First-principles data

## AlInN2 (space group Cm)
PBE results
remark: without LO-TO splitting
highest Γ-point phonon frequency: 681 cm⁻¹

## Hf3AuZn2 (space group P-3m1), +1% uniaxial strain along [0001]
PET-MAD-S 1.6 (machine-learned potential) results
atomic volume: 18.3 Å^3/atom

## CuAg6Co5 (space group P3m1)
PBE results
ΔHf: 0.26 eV per atom

## Ti2Ta2CN (space group Pm)
MACE-MPA-0 (machine-learned potential) results
polycrystalline shear modulus in the Voigt-Reuss-Hill approximation: 90.41 GPa
Young's modulus (Voigt–Reuss–Hill average): 237.8 GPa
isotropic Poisson ratio (VRH): 0.315
vL (polycrystal): 5.736 km s⁻¹
polycrystalline shear wave velocity: 2.981 km s⁻¹
Debye temperature from elastic constants: 420.7 K

## 2H-tin disulfide (space group P-3m1)
HSE06@PBE results
calculated direct band gap: 2.589 eV
experiment: smallest direct gap = 2.88 eV (CdI2 type (C6), direct transition, optical absorption)

## Mg3Hg2S4Se (space group R3m)
SevenNet-0 (machine-learned potential) results
atomic volume: 25.3 Å^3/atom

## Al2PAs (space group P3m1)
PBEsol results
remark: without LO-TO splitting
highest Γ-point phonon frequency: 412 cm⁻¹

## Ru2NbTi (space group Pmma), (001)-plane biaxial strain: +2%
PBE results
electronic density of states near the Fermi level (within about 0.2 eV): 0.754 states/eV per atom
E_strained − E_unstrained: 11.94 meV/atom
average in-plane stress (tensile positive): 6.240 GPa

## V4MgO8 (space group F-43m)
MACE-MPA-0 (machine-learned potential) results
remark: without LO-TO splitting
highest Γ-point phonon frequency: 548 cm⁻¹

## rutile tantalum dioxide (space group P4_2/mnm)
PBEsol results
electronic density of states near the Fermi level (within about 0.2 eV): 0.414 states/eV per atom

## Ni4SiGe (space group P-6m2)
PBEsol results
ΔHf: -0.44 eV per atom

## wurtzite boron phosphide
r2SCAN+rVV10 results
polycrystalline shear modulus in the Voigt-Reuss-Hill approximation: 176.0 GPa
Young's modulus (Voigt–Reuss–Hill average): 394.0 GPa
energy relative to the P-6m2 phase: -410.0 meV/atom
isotropic Poisson ratio (VRH): 0.119
estimated Vickers hardness (empirical correlation): 26.58 GPa
experiment: BP (F-43m): shear modulus = 136 GPa, Young's modulus = 324 GPa, Poisson's ratio = 0.19; BP (sphalerite (L.T.), F-43m): microindentation hardness = 37 GPa

## AlGaIn2N4 (space group Cm), (001)-plane biaxial strain: +1.6%
PBEsol results
unit-cell edge length a: 12.53 Å
lattice constant b: 3.380 Å
unit-cell parameter c: 11.53 Å
crystal density: 5.971 g/cm3
mean nearest-neighbour (NN) spacing: 1.987 Å
shortest bond length from N to its first coordination sphere: 1.883 Å

## PbGeSi10 (space group Cm)
r2SCAN results
average distance from the Pb site to its 4 nearest neighbors: 2.588 Å

## GaNi3 (space group Pm-3m)
PBEsol results
remark: without LO-TO splitting
highest Γ-point phonon frequency: 285 cm⁻¹

## 3C-SiC (space group F-43m)
PBE results
calculated direct band gap: 4.527 eV
experiment: smallest direct gap = 6.0 eV (3C, 298 K)

## Li5SbO5 (space group C2/m), +3% uniaxial strain along [001]
PBE results
E_strained − E_unstrained: 4.599 meV/atom
longitudinal stress in uniaxial tension (+) or compression (−): 4.585 GPa

## KLaTi2O6 (space group Pmm2)
WC results
calculated E_gap: 1.85 eV

## In2SnSe2Te2, 2D slab
HSE06 results
calculated E_gap: 0.00 eV

## BaB2ZrO6 (space group R-3)
PET-MAD-S 1.6 (machine-learned potential) results
atomic volume: 13.1 Å^3/atom
experiment: BaB2ZrO6 (R3c): volume = 13.07 Å³/atom (diffraction)

## KCsBrI (space group P4mm), (100)-plane biaxial strain: -2%
PET-OMAD-S (machine-learned potential) results
atomic volume: 45.1 Å^3/atom

## KCoNb2O7 (space group Pmc21)
PBE+U results
largest local spin magnetic moment μ_spin: 3.000 μB

## Zn2SSe (space group P3m1)
HSE06@PBE results
calculated E_gap: 2.48 eV

## WCoAl10 (space group R-3)
PBEsol results
atomic volume: 14.9 Å^3/atom